Simulation summary

compound  symmetry  measured  functional  log-log slope of magnetic moment versus volume  bulk modulus B [GPa]
rhombohedral Co₂Fe₃Nb(PO₄)₆  R3, #146  -  r2SCAN+U  0.04  138
orthorhombic La₃Fe₂Ge₇  Cmmm, #65  -  r²SCAN  1.34  82.0
Y4CoRh  C2/c  -  r²SCAN  1.71  56.4
tetragonal Ca₂TiPt₄Ga₃  P4̄m2, #115  -  r²SCAN  1.57  120
hexagonal Ni₂PdCu₆  P6̄m2, #187  -  r²SCAN  3.31  170
tetragonal Mn₂TaAl  P4/mmm, #123  -  r²SCAN  1.42  135
monoclinic Ti₃Bi  P2₁/m, #11  -  r²SCAN  2.16  99.8
orthorhombic Sc₃CrC₃  Cmcm, #63  -  r²SCAN  0.72  149
tetragonal WFePt₄  P4/mmm, #123  -  r²SCAN  0.41  253
monoclinic RhV₂Se₄  C2/m, #12  -  r²SCAN  1.16  79.1
monoclinic YNb₂Mn₉  C2/m, #12  -  r²SCAN  1.21  80.8
rhombohedral KPdF₆  R3̄m, #166  -  r²SCAN  -0.01  24.7
monoclinic IrMoO₆  P2₁/c, #14  -  r²SCAN  -1.55  37.2
tetragonal MnNiRh₄Ga₂  P4/mmm, #123  -  r²SCAN  0.32  212
tetragonal Sc₄ZnIn₃  P4/mmm, #123  -  r²SCAN  0.63  74.4
orthorhombic ScHf₂P  Cmcm, #63  -  r²SCAN  1.58  117
hexagonal Zr₆FeAl₂H₁₀  P6̄2c, #190  -  r²SCAN  1.22  127
FeNi4Zn3  P4/mmm  -  r²SCAN  0.95  165
orthorhombic Ba₂LaTi₃O₉  Cmmm, #65  -  r2SCAN+U  0.61  185
orthorhombic Fe₇C₃  Pnma, #62  Fe7C3 (hexagonal, ferromagnetic, P63mc): bulk modulus 201 GPa (300 K, powder XRD in diamond-anvil cell and multi-anvil press)  r²SCAN  0.78  246
orthorhombic Zr₂FeCo₂  Immm, #71  -  r²SCAN  1.62  143
monoclinic Ti₅VN₆  C2/m, #12  -  r²SCAN  2.39  285
rhombohedral Pb₂ZnFeO₆  R3, #146  -  r2SCAN+U  0.02  125
monoclinic Ni₂MnS₆  C2/m, #12  -  r2SCAN+rVV10  0.21  29.3